{"compound": "Cs4Rb10Si4Te3F24", "space_group": "R-3m, #166", "method": "HSE", "theoretical band-gap energy [eV]": 3.0}
{"compound": "BaSrCaMoO6", "space_group": "F-43m, #216", "method": "HSE", "theoretical smallest valence-to-conduction band separation at the same k-point [eV]": 3.50}
{"compound": "CuSnSi3As3", "space_group": "Cm, #8", "method": "r²SCAN", "crystal density [g/cm3]": 4.56, "energy above the convex hull of competing phases [meV atom⁻¹]": 168, "cohesive energy of the solid [eV atom⁻¹]": 3.65, "electronic density of states at the Fermi level N(EF) [per eV per atom]": 0.03}
{"compound": "alpha-GeSe", "space_group": "Pnma", "method": "r²SCAN", "cell volume per atom [Å^3/atom]": 25, "expt.": "volume = 22.57 Å³/atom (diffraction)"}